- LaNbS4 (P2/c): HSE06 calculated smallest direct gap 1.909 eV
- CsMg2Zn2As3 (Pmmm): PBEsol+D3(BJ) calculated smallest direct gap 0.667 eV
- δ-tungsten mononitride (P-6m2): PET-OMat-S (machine-learned potential) (remark: without LO-TO splitting) top optical phonon 389 cm⁻¹
- Ti4AuSiN2 (P-6m2): GGA-PBEsol resistivity at 300 K 30.6 μΩ cm
- NbAl5 (Amm2): GGA-PBEsol lowest optical phonon at the zone centre (negative if imaginary) 107.2 cm⁻¹
- chalcopyrite AuInTe2: MS1 volume 32.7 Å³ per atom
- magnesium fluoride (MgF2) (Pbcn): WC volume 11.1 Å³ per atom [experimental value: MgF2 (P42/mnm): volume 10.73 Å³/atom (diffraction)]
- InGa3P3Sb (P3m1), -1.6% biaxial strain in the (11-20) plane: HSEsol+SOC (remark: doubtful: the gap is so narrow that the bands may be crossed or inverted) calculated smallest direct gap 0.082 eV
- Sr2CaZn2P4 (C2/m): PBEsol+D3(BJ) calculated band gap 0.00 eV
- GaAsS4 (I-4), at 1.5 GPa: HSE06 calculated smallest direct gap 3.229 eV
- MgPb4Te3SSe (Cm): GGA-PBEsol volume 29.2 Å³ per atom
- Mg2SeTe (P4/mmm): LDA (remark: without LO-TO splitting) top optical phonon 254 cm⁻¹
- InAlN2 (P3m1), -0.8% uniaxial strain along [1-100]: r²SCAN calculated smallest direct gap 1.343 eV [experimental value: Al0.5In0.5N (alloy, wurtzite, P63mc): optical gap 2.56 eV (film, sputtered on sapphire, degenerate n-type 10^20-10^21 cm-3, Burstein-Moss shifted)]
- 3R graphite (carbon), -1% uniaxial strain along [11-20]: rVV10 volume 8.8 Å³ per atom [experimental value: unstrained C (R-3m): volume 8.74 Å³/atom (diffraction)]
- BaAuGa2Al (I-4m2): r²SCAN density of states within about 0.2 eV of the Fermi level 0.401 states/eV per atom
- Al5P2AsBi2 (C2): r²SCAN density 4.579 g/cm³, mean distance to the nearest neighbour 2.464 Å, lattice constant a 13.04 Å, lattice constant b 5.856 Å, lattice constant c 9.230 Å, β of the conventional cell 134.8 °